crystal; symmetry; case; method; remark; result; experiment
hexagonal PtWTa₂Se₈; P6̄m2, No. 187; -; rev-vdW-DF2; -; electronic DOS in a window of about ±0.4 eV centered on the Fermi energy 0.552 states/eV per atom; -
rhombohedral Hg₂Pb₂SSe₃; R3m, No. 160; -; MACE-MPA-0 (machine-learned potential); without LO-TO splitting; maximum zone-center phonon frequency (no LO-TO splitting) 182 1/cm; -
rhombohedral Sc₂AsTe; R3̄m, No. 166; +2% [112̄0] uniaxial strain; LDA; -; "electronic DOS in a window of about ±0.2 eV centered on the Fermi energy 0.460 states/eV per atom; avg. Fermi velocity vF 4.752 10⁵ m/s; strain-induced change in total energy 3.081 meV/atom; uniaxial stress (tension positive) 2.220 GPa"; -
TlRhSe2; R-3m; on the lattice of KRhSe2; PBEsol; -; "average nearest-neighbour interatomic distance 2.686 Å; mean distance between the thallium site and the 6 closest atoms 3.194 Å"; -
orthorhombic Se; Cmme, No. 67; -; rVV10; -; volume per atom 30 Å³/atom; Se (P21/c): volume 28.47 Å³/atom (173 K, diffraction)
tetragonal Y₂AsSb; P4/mmm, No. 123; -; SevenNet-0 (machine-learned potential); -; "polycrystalline shear modulus in the Voigt-Reuss-Hill approximation 26.35 GPa; polycrystalline Young's modulus (Hill) 69.87 GPa; stiffness matrix element C11 100.5 GPa; stiffness matrix element C12 68.51 GPa; stiffness matrix element C13 31.18 GPa; stiffness matrix element C33 139.1 GPa"; -
cubic CdSn₃S₄; P4̄3m, No. 215; -; HSE06; -; computed bandgap 0.7 eV; -
hexagonal YF₃; P6₃/mmc, No. 194; -; PBEsol; -; formation energy per atom -4.1 eV atom⁻¹; YF3 (Pnma): formation enthalpy -1718 kJ/mol (298.15 K, calorimetry)